zinc-blende BePo (space group F-43m) by DFT (r2SCAN) => mean linear thermal expansion coefficient at 300 K within the full quasi-harmonic approximation (r2SCAN) 9.5 ppm/°C, fraction of the positive contribution to thermal expansion canceled by modes with negative Grüneisen parameters at 300 K (r2SCAN) 0.00 %
BaMgSi (space group P4/nmm) by DFT (r2SCAN) => mean linear thermal expansion coefficient at 300 K within the full quasi-harmonic approximation (r2SCAN) 16.4 ppm/°C, fraction of the positive contribution to thermal expansion canceled by modes with negative Grüneisen parameters at 300 K (r2SCAN) 0.00 %, min. directional CLTE (r2SCAN, 300 K) 13.4 ppm/°C, r2SCAN linear thermal expansion coefficient (LTEC) along the direction of maximum expansion at 300 K 16.4 ppm/°C
rock-salt TiC (space group Fm-3m) by DFT (r2SCAN) => mean linear thermal expansion coefficient at 300 K within the full quasi-harmonic approximation (r2SCAN) 6.0 ppm/°C, fraction of the positive contribution to thermal expansion canceled by modes with negative Grüneisen parameters at 300 K (r2SCAN) 0.00 % [observed: linear thermal expansion coefficient = 7.4 10⁻⁶/K (mean value)]
SmCrTeO6 (space group P-31c) by DFT (r2SCAN) => mean linear thermal expansion coefficient at 300 K within the full quasi-harmonic approximation (r2SCAN) 4.0 ppm/°C, fraction of the positive contribution to thermal expansion canceled by modes with negative Grüneisen parameters at 300 K (r2SCAN) 5 %
Zn2TiO4 (space group P4322) by DFT (r2SCAN) => mean linear thermal expansion coefficient at 300 K within the full quasi-harmonic approximation (r2SCAN) 8.9 ppm/°C, fraction of the positive contribution to thermal expansion canceled by modes with negative Grüneisen parameters at 300 K (r2SCAN) 0.00 % [observed: Zn2TiO4 (alloy, Fd-3m): linear thermal expansion coefficient = 11.7 10⁻⁶/K (293 to 1298 K, high-temperature powder XRD)]
Ga2SiO5 (space group Pnnm) by DFT (r2SCAN) => mean linear thermal expansion coefficient at 300 K within the full quasi-harmonic approximation (r2SCAN) 8.0 ppm/°C, fraction of the positive contribution to thermal expansion canceled by modes with negative Grüneisen parameters at 300 K (r2SCAN) 1 %
Ti3MoGa2 (space group P-3m1) by DFT (r2SCAN) => mean linear thermal expansion coefficient at 300 K within the full quasi-harmonic approximation (r2SCAN) 8.6 ppm/°C, fraction of the positive contribution to thermal expansion canceled by modes with negative Grüneisen parameters at 300 K (r2SCAN) 0.00 %
chalcopyrite AgGaTe2 by DFT (r2SCAN) => mean linear thermal expansion coefficient at 300 K within the full quasi-harmonic approximation (r2SCAN) 9.6 ppm/°C, fraction of the positive contribution to thermal expansion canceled by modes with negative Grüneisen parameters at 300 K (r2SCAN) 17 % [observed: linear thermal expansion coefficient = 4.2 10⁻⁶/K]
Heusler ScPd2Sn by r2SCAN+rVV10 => mean linear thermal expansion coefficient at 300 K within the full quasi-harmonic approximation (r2SCAN) 17.5 ppm/°C, fraction of the positive contribution to thermal expansion canceled by modes with negative Grüneisen parameters at 300 K (r2SCAN) 0.00 %
cubic perovskite SrFeO3 by DFT (r2SCAN) => mean linear thermal expansion coefficient at 300 K within the full quasi-harmonic approximation (r2SCAN) 17.4 ppm/°C, fraction of the positive contribution to thermal expansion canceled by modes with negative Grüneisen parameters at 300 K (r2SCAN) 0.00 %
ScAuGe (space group P6_3mc) by DFT (r2SCAN) => mean linear thermal expansion coefficient at 300 K within the full quasi-harmonic approximation (r2SCAN) 13.5 ppm/°C, fraction of the positive contribution to thermal expansion canceled by modes with negative Grüneisen parameters at 300 K (r2SCAN) 0.00 %
MgNi3Si2 (space group P6_3/mmc) by DFT (r2SCAN) => mean linear thermal expansion coefficient at 300 K within the full quasi-harmonic approximation (r2SCAN) 14.4 ppm/°C, fraction of the positive contribution to thermal expansion canceled by modes with negative Grüneisen parameters at 300 K (r2SCAN) 0.00 %, min. directional CLTE (r2SCAN, 300 K) 9.2 ppm/°C, r2SCAN linear thermal expansion coefficient (LTEC) along the direction of maximum expansion at 300 K 21.7 ppm/°C